Computed values

compound, space group, system, method, remark, calculated bandgap [eV], experimental value
half-Heusler SnAuLu, -, on the lattice of ScAuSn, HSE06, -, 0.20, -
carobbiite (potassium fluoride), -, "+2% biaxial strain in the (001) plane, other dimensions held", WC, -, 6.06, "unstrained KF (rock salt, Fm-3m): band gap = 10.8 eV (mostly low-temperature values)"
Mo2AsP, P-6m2, -, LDA, -, 0.00, -
Ga2AlP3, P3m1, -, PBEsol+D3(BJ), -, 1.46, -
CdMgS2, P3m1, -, WC, -, 1.87, -
hexagonal diamond Si, P63/mmc, +1.5% shear strain between [1-100] and [11-20], GGA-PBEsol, doubtful: the gap is so narrow that the bands may be crossed or inverted, 0.13, "unstrained Si (4-layer polytype, P63/mmc): band gap = 1.2 eV (optical transmission)"
cubic Cs₄H₃F, Pm3̄m, -, GGA-PBEsol, -, 1.97, -
antifluorite sodium oxide, -, at 10 GPa, HSE06@PBE, -, 4.16, -
trigonal AgTa₂, P3̄m1, -, GGA-PBEsol, -, 0.00, -
antifluorite Li2Se, Fm-3m, +2% uniaxial strain along [111], GGA-PBE, -, 2.96, -
rhombohedral ZnHgS₂, R3m, on the lattice of CdZnS2, HSE06@PBE, -, 1.46, -
zinc oxide (ZnO), -, -0.75% biaxial strain in the (0001) plane, GLLB-SC, -, 2.32, "unstrained ZnO (wurtzite, P63mc): band gap = 3.2 eV"
rock-salt TaC, Fm-3m, at 4 GPa, LDA (VWN), -, 0.00, -
tetragonal Ga₃P₂As, I4̄m2, -, HSE06@PBE, -, 2.12, -
rhombohedral lanthanum oxyfluoride, R3̄m, -, HSE06@PBE, -, 6.59, -
reidite (ZrSiO4), I41/a, -, GGA-PBE, -, 4.19, ZrSiO4 (amorphous): band gap = 6.0 eV
rock-salt CaS, Fm-3m, -1% uniaxial strain along [001], PBE0@PBE, -, 4.15, "unstrained CaS (NaCl structure, Fm-3m): band gap = 4.43 eV (2 K, indirect, X-Gamma)"
NbWC, Pmn21, -, r²SCAN, -, 0.00, -
gallium arsenide (GaAs), -, +1.2% uniaxial strain along [110], GW (G0W0@PBE), -, 1.23, unstrained GaAs (F-43m): band gap = 1.43 eV (bulk)
InGa2N3, I-4m2, -, PBE0@PBE, -, 2.41, -
3C-silicon carbide, -, -, GW (G0W0@LDA), -, 2.27, "band gap = 2.3 eV (β (cubic, 3C))"
rhombohedral GaBAs₂, R3m, -2.25% biaxial strain in the (0001) plane, PBE0, -, 1.40, -
Nowotny–Juza lithium zinc arsenide, -, -, optB88-vdW, -, 0.39, "band gap = 1.51 eV (300 K, optical absorption edge)"
rutile germanium dioxide, -, "+4.5% biaxial strain in the (100) plane, other dimensions held", PBE0@PBE, -, 2.55, "unstrained GeO2 (rutile, P42/mnm): band gap = 4.68 eV (10 K, optical absorption)"